DFT-r2SCAN gives orthorhombic MoO₃ in No. 63 an atomic volume of 14.3 Å3/atom. In the lab, MoO3 (Pnma) shows a volume of 12.68 Å³/atom (diffraction). DFT-PBEsol predicts that rhombohedral ordered GaAl₀.₅In₀.₅O₃ in No. 146 has an atomic volume of 10.1 Å3/atom. DFT-PBEsol predicts that V2Al5 in P4/mbm has an atomic volume of 15.5 Å3/atom. WC gives AlSi2 in R-3m an atomic volume of 17.4 Å3/atom. DFT-PBE predicts that tetragonal CaFeCoP₂ in No. 119 has an atomic volume of 14.3 Å3/atom. MACE-MPA-0 (machine-learned potential) predicts that orthorhombic EuPtGa₃ in No. 42 has an atomic volume of 20.4 Å3/atom. DFT (LDA) gives ScInO3 in R3c an atomic volume of 11.9 Å3/atom. DFT-PBE predicts that trigonal NiAgIn₃ in No. 156 has an atomic volume of 20.7 Å3/atom.